| Compound | Space group | Theory | Remark | Result | experimental value |
|---|---|---|---|---|---|
| Ti2MnNiSi2 | Pmn21 | r2SCAN+rVV10 | - | density 5.49 g/cm³; energy above competing phases 26 meV/atom; cohesive energy 5.40 eV/atom; states at Fermi level 0.47 per eV per atom | - |
| PtSb4Si4Te11 | P1 | r2SCAN+rVV10 | - | calculated band gap of a free layer 0.47 eV | - |
| α-manganese sulphate | - | r2SCAN+U | - | weak magnetisation μ0M 1.4 mT | - |
| BaPd3Si5 | C2 | r²SCAN | - | formation energy -0.5 eV/atom | - |
| Ca3Al2Si3O12 | Ia-3d | r²SCAN | - | volume 10 Å³/atom | volume = 10.38 Å³/atom (diffraction) |
| F2HO4PZr | P2 | r²SCAN | - | formation energy -2.8 eV/atom | - |
| BCN | P2/m | r²SCAN | - | shear modulus 439 GPa; Young's modulus 965 GPa | - |
| MnBr2 | R-3m | r2SCAN+U+rVV10 | - | formation energy -1.3 eV/atom | MnBr2 (P-3m1): formation enthalpy = -92 kcal/mol (298 K, from Mn(s) and liquid Br2, evaluated from literature data) |
| FeGa3O6 | P-6m2 | r2SCAN+rVV10 | - | volume 10 Å³/atom | - |
| hcp elemental iron(11-20) | - | r²SCAN | perhaps lowered by a distortion | surface energy 1.6 J/m2 | Fe (Im-3m): mean surface energy = 1.95 J/m² (in ultra high vacuum or helium) |
| PtTiTe4 | P-3m1 | r²SCAN | - | volume 28 Å³/atom | - |
| O18Pb5SnTi6 | P4mm | r2SCAN+rVV10 | - | net magnetic moment 0.0 μB/atom | - |